r2SCAN gives TlCuTe2 [I-42d] an atomic volume of 31.5 Å³ per atom.
r2SCAN predicts that sodium barium tungsten oxide (NaBaW₂O₆) [P4/mmm, No. 123] has an E_f of -2.44 eV atom⁻¹.
PBE gives BaZr(BO3)2 [R-3] a density ρ of 4.26 g/cm^3, an energy above the convex hull of competing phases of -23 meV atom⁻¹ and a cohesive energy of 6.87 eV atom⁻¹.
r2SCAN gives La₂O₂(O₂) [C2/m, No. 12] a magnetic moment per atom of 0.00 μ_B/atom.
r2SCAN+U gives LiFeAsO₄ (lithium iron(II) arsenate) [Pc, No. 7] (remark: the magnetic order is undecided) a magnetic moment per atom of 0.00 μ_B/atom.
r2SCAN+rVV10 gives Ba2VSeS4 [C2/m] a calculated smallest valence-to-conduction band separation at the same k-point of 1.02 eV.
a study of an altermagnet's splitting in HSE06 (with r2SCAN+U+rVV10's k-mesh correction) predicts that iron indium bromide (FeInBr₃) [Pnma, No. 62] has a mean altermagnetic spin-splitting energy calculated with the HSE06 hybrid functional of 0.005 eV.
PBE predicts that AuIn2 [P-3m1] has a magnetic moment per atom of 0.00 μ_B/atom.
r2SCAN gives BeC3N2 [P21] an E_f of -0.34 eV atom⁻¹.
PBE gives lithium nickel tungsten oxide (Li₄NiWO₆) [C2, No. 5] a density ρ of 5.61 g/cm^3, an energy above the convex hull of competing phases of 55 meV atom⁻¹ and a cohesive energy of 5.13 eV atom⁻¹.
When LiCl (Fm-3m) is measured, the band gap is 9.4 eV. HSE06 predicts that LiCl [P63mc] has a calculated smallest valence-to-conduction band separation at the same k-point of 7.35 eV.
r2SCAN gives beta-Ca2SiO4 [P21/c] a calculated band gap E_g of 5.64 eV.
r2SCAN predicts that MgPd₄Be₃ intermetallic [P4/mmm, No. 123] has a bulk modulus of 157 GPa.
DD-r2SCANH with spin-orbit coupling predicts that barium tin phosphide (Ba₂SnP₄) [I-42d, No. 122] has a calculated band gap E_g of 1.40 eV.
r2SCAN gives Pd2SbTe [Fm-3m] a magnetic moment per atom of 0.00 μ_B/atom.
When Y3Au3Sb4 (I-43d) is measured, the density is 9.35 g/cm³ (directly measured density). r2SCAN+rVV10 gives yttrium gold antimonide (Y₃Au₃Sb₄) [I-43d, No. 220] a density ρ of 9.31 g/cm^3, an energy above the convex hull of competing phases of -52 meV atom⁻¹ and a cohesive energy of 4.50 eV atom⁻¹.
In the lab, Lu2Hf2O7 (disordered fluorite, Fm-3m) shows a density of 9.4 g/cm³ (approximate value). r2SCAN gives lutetium hafnate pyrochlore a density ρ of 9.77 g/cm^3, an energy above the convex hull of competing phases of 87 meV atom⁻¹ and a cohesive energy of 7.51 eV atom⁻¹.
G₀W₀@r2SCAN gives KNH2 [P21/m] (gap: G0W0, wavelength: 589, thickness: 500) a one-shot GW gap E_g to which the spectrum is adjusted of 5.04 eV.
r2SCAN+U gives MnB₂O₄ [Pbcn, No. 60] a maximum atomic magnetic moment μ_max of 4.19 Bohr magnetons, a spontaneous magnetization of 0.00 T and a FM stabilisation energy against the most favourable competing order of -1 meV per magnetic atom.
In the lab, CuBS2 (I-42d) shows a band gap of 3.61 eV (powder, UV-Vis diffuse reflectance). DD-r2SCANH with spin-orbit coupling gives CuBS₂ [C222, No. 21] a calculated band gap E_g of 2.73 eV.
r2SCAN predicts that barium hafnium titanium oxide (Ba₂HfTiO₆) [Fm-3m, No. 225] has a density ρ of 7.29 g/cm^3, an energy above the convex hull of competing phases of 5 meV atom⁻¹ and a cohesive energy of 6.74 eV atom⁻¹.
r2SCAN+U predicts that Rb2ScCrF6 [I4/mmm] has a magnetic moment per atom of 0.00 μ_B/atom.
r2SCAN+U gives orthorhombic perovskite NaCoF₃ a calculated band gap E_g of 3.82 eV.
PBE predicts that cesium iridium selenide (CsIrSe₂) [P6₃/mmc, No. 194] has a density ρ of 7.73 g/cm^3, an energy above the convex hull of competing phases of 37 meV atom⁻¹ and a cohesive energy of 3.90 eV atom⁻¹.
HSE06 predicts that CsCoFeO4 [R3] has an E_f of -1.43 eV atom⁻¹.
r2SCAN gives copper nickel rhodium telluride (CuNiRh₂Te₂) [P-4m2, No. 115] a density ρ of 9.90 g/cm^3, a cohesive energy of 4.00 eV atom⁻¹ and a DOS at the Fermi level of 0.76 per eV per atom.
r2SCAN linear response predicts that MgFe2O4 [Imma] (transition: Curie) has a Curie-Weiss temperature from linear response of -1232 K and a spin-wave bandwidth (linear response) of 131 meV.
r2SCAN gives vanadium nickel antimonide (V₄Ni₇Sb₄) [P-42m, No. 111] an E_f of -0.10 eV atom⁻¹.
r2SCAN+U predicts that barium cobalt platinum oxide (Ba₂CoPtO₆) [P-3m1, No. 164] has an atomic volume of 14.2 Å³ per atom.
r2SCAN gives potassium sodium ruthenium oxide (K₂NaRuO₄) [P2/c, No. 13] a magnetic moment per atom of 0.00 μ_B/atom.
r2SCAN+rVV10 predicts that Cu₂SeS₃ [Pm, No. 6] has a density ρ of 4.94 g/cm^3, an energy above the convex hull of competing phases of 20 meV atom⁻¹, a cohesive energy of 3.55 eV atom⁻¹ and a DOS at the Fermi level of 0.43 per eV per atom.
r2SCAN+rVV10 gives cesium gadolinium chloride (Cs₃Gd₂Cl₉) [P-3m1, No. 164] a calculated smallest valence-to-conduction band separation at the same k-point of 4.26 eV.